## TeI3Br in Immm
optB86b-vdW results
mean atomic volume: 38.2 Å3/atom

## HfH3 (hafnium trihydride) in P6_3/mmc, hexagonal
r²SCAN results
mean atomic volume: 7.2 Å3/atom

## MoO3 in P21
r2SCAN+D4 results
calculated smallest direct band-gap energy E_g,dir: 2.43 eV
lab value: MoO3 (orthorhombic alpha-MoO3, Pnma): smallest direct gap = 3.2 eV (nanostructure, diffuse reflectance spectroscopy)

## Sr3BN2I3 in P2_1/m, monoclinic, temperature: 300
Boltzmann equation in PET-MAD, on a structure that the potential relaxed and DFT didn't results
mean LTC at 300 K (phonon Boltzmann equation, machine-learned force field): 1.24 W/m-K
largest principal value of the lattice thermal conductivity tensor at 300 K (machine learning interatomic potential, phonon BTE): 2.53 W/m-K
MLIP-BTE phonon thermal conductivity at 300 K, minimised over all directions: 0.55 W/m-K
κ_ph anisotropy ratio (max/min, 300 K, MLFF + BTE): 4.59
average lattice thermal conductivity without isotope scattering at 300 K from the Boltzmann transport equation with a machine-learned interatomic potential: 1.24 W/m-K
avg. phonon linewidth/frequency (300 K, BTE, ML potential): 2.1 %